DFT results

Mg2RuGa3 (space group R-3m), neutral Mg vacancy, 24-atom cell
functional: GGA-PBEsol
D(E) averaged from about 0.4 eV below to about 0.4 eV above E_F: 0.416 states/eV per atom

tin monoselenide (space group P21/m, monoclinic), two-dimensional (2D) nanosheet, 1-layer slab
functional: rVV10
remark: doubtful: the cells may differ in a second way, such as a distortion that only some of them made, so their differences needn't come from the stated change
ionisation energy: 4.4 eV
expt.: SnSe (orthorhombic (GeS-type, Pnma)): ionisation energy 4.92 eV ((100) face, XPS secondary cut-off)